Q: What does PBEsol give for a neutral selenium vacancy (VSe) in a sheet of Ga1 Se1 (36-atom cell)?
A: The valence band maximum below the vacuum level is 5.49 eV.

Q: What does PBEsol give for a neutral tin vacancy (VSn) (next to 3 S and 3 Se) in a sheet of S4 Se2 Sn3 (27-atom cell) (remark: doubtful)?
A: The valence band maximum below the vacuum level is 5.54 eV.

Q: What does HSE06@PBE give for the (110) surface of cubic BAs [F-43m] (11.8 Å film)?
A: The valence band maximum below the vacuum level is 5.45 eV.

Q: What does PBE give for the (001) face of α-cristobalite SiO₂ (10.7 Å film)?
A: The valence band maximum below the vacuum level is 8.10 eV.
Experimentally, SiO2 (amorphous) has an ionisation energy of 9.4 eV.

Task: estimate the WC result for a substitutional selenium impurity at the bromine site (SeBr) in a sheet of Br3 F3 Sc2 (1 in 12) (remark: doubtful).
Answer: valence band maximum below the vacuum level 5.84 eV

Task: estimate the HSE06@PBE result for the (110) surface of MgO [F-43m] (9.8 Å film).
Answer: valence band maximum below the vacuum level 6.91 eV
Experimentally, MgO (Fm-3m) has an ionisation energy of 6.7 eV (MIES).

Q: What does PBEsol give for the (001) face of B1 PbTe (9.7 Å film)?
A: The valence band maximum below the vacuum level is 4.52 eV.
Experiment gives PbTe (Fm-3m) an ionisation energy of 5 eV (photoemission threshold).

Task: estimate the PBE result for the (11-20) surface of MgZn3S2Se2 [P3m1] (8.0 Å film).
Answer: valence band maximum below the vacuum level 5.97 eV

Task: estimate the PBEsol result for the (010) face of monoclinic Cd1 P4 [P2₁/c, monoclinic] (5.1 Å film) (remark: doubtful: the cells may differ in a second way, such as a distortion that only some of them made, so their differences needn't come from the stated change).
Answer: valence band maximum below the vacuum level 5.07 eV

Task: estimate the PBEsol+D3 result for an atomically thin sheet of rhombohedral ordered In₀.₅Ga₀.₅S [R3m, rhombohedral] (3 layers) (remark: doubtful).
Answer: valence band maximum below the vacuum level 5.34 eV

Task: estimate the PBE result for the (100) surface of orthorhombic ZnGeN2 [Pna21] (13.8 Å film).
Answer: valence band maximum below the vacuum level 5.47 eV

Task: estimate the LDA result for the (001) face of anti-PbCl2-type Cs₂Se (5.3 Å film).
Answer: valence band maximum below the vacuum level 2.42 eV

Q: What does r²SCAN+rVV10 give for the (112̄0) face of hexagonal Ca1 Cl1 F1 [P6₃/mmc, hexagonal] (9.8 Å film)?
A: The valence band maximum below the vacuum level is 6.76 eV.

Task: estimate the HSE06 result for a substitutional tin impurity at the vanadium site (Sn_V) (site 2 of 2) in a sheet of Mo1 O8 V2 (1 in 6) (remark: doubtful).
Answer: valence band maximum below the vacuum level 9.53 eV

Q: What does PBE+D4 give for a sheet of tetragonal AgI [P4/nmm] (3 layers)?
A: The valence band maximum below the vacuum level is 5.44 eV.

Q: What does PBE0@PBE give for the (110) face of cubic AlAs (6.1 Å film)?
A: The valence band maximum below the vacuum level is 6.13 eV.
In the lab, AlAs (F-43m) shows an ionisation energy of 6 eV.

Q: What does PBEsol give for the (11-20) surface of ZnGaPS [R3m] (7.6 Å film)?
A: The valence band maximum below the vacuum level is 5.71 eV.

Task: estimate the HSE06@PBE result for the (010) surface of LaTaO4 [Cmc21] (7.3 Å film).
Answer: valence band maximum below the vacuum level 7.59 eV

Q: What does r2SCAN give for the (112̄0) face of hexagonal Cd1 Cl1 H1 O1 [P6₃mc, hexagonal] (7.3 Å film)?
A: The valence band maximum below the vacuum level is 7.44 eV.

Task: estimate the HSE06 result for the (11-20) surface of YScAlN3 [P3m1] (8.0 Å film).
Answer: valence band maximum below the vacuum level 3.69 eV

Q: What does PBE+D3 give for the (11-20) surface of CsICl2 [R-3m] (15.0 Å film)?
A: The valence band maximum below the vacuum level is 5.64 eV.

Task: estimate the MS2 result for the (112̄0) face of trigonal Al1 B1 N1 P1 [P3m1, trigonal] (9.5 Å film).
Answer: valence band maximum below the vacuum level 5.20 eV

Task: estimate the r2SCAN result for the (100) surface of tetragonal WO3 [P4/ncc] (13.1 Å film).
Answer: valence band maximum below the vacuum level 8.98 eV

Task: estimate the HSE06@PBE result for the (110) surface of zinc-blende SnC [F-43m] (8.9 Å film, hydrogen-capped).
Answer: valence band maximum below the vacuum level 4.95 eV

Task: estimate the r2SCAN result for the (010) face of monoclinic ordered In₀.₂₅Ga₀.₅Al₀.₂₅P [Cm, monoclinic] (7.8 Å film).
Answer: valence band maximum below the vacuum level 5.77 eV

Q: What does PBEsol give for the (112̄0) face of trigonal ordered In₀.₅Ga₀.₅As [P3m1, trigonal] (6.3 Å film)?
A: The valence band maximum below the vacuum level is 5.27 eV.

Task: estimate the PBE+D3 result for the (10-10) surface of wurtzite ZnO [P63mc] (11.4 Å film).
Answer: valence band maximum below the vacuum level 5.81 eV
As measured, it has an ionisation energy of 7.82 eV ((10-10) face).

Task: estimate the PBE result for the (0001) face of α-Li₃Sb (4.2 Å film).
Answer: valence band maximum below the vacuum level 3.06 eV
Measurements on Li3Sb (α, Na3As type, P63/mmc) find an ionisation energy of 3.9 eV (photoemissive threshold).

Q: What does PBE+D3(BJ) give for an atomically thin sheet of monoclinic Ca1 Cd1 I4 [P2/m, monoclinic] (1 layer)?
A: The valence band maximum below the vacuum level is 6.52 eV.

Q: What does PBE give for the (100) face of orthorhombic ordered Cd₀.₄Hg₀.₆Se₀.₄Te₀.₆ [Imm2, orthorhombic] (4.5 Å film)?
A: The valence band maximum below the vacuum level is 5.09 eV.

Q: What does PW91 give for the (100) face of orthorhombic MgGeN₂ [Pna2₁, orthorhombic] (5.5 Å film)?
A: The valence band maximum below the vacuum level is 4.73 eV.

Q: What does rev-vdW-DF2 give for the (110) face of diamond cubic Si [Fd3̄m, cubic] (5.8 Å film, hydrogen-capped)?
A: The valence band maximum below the vacuum level is 4.90 eV.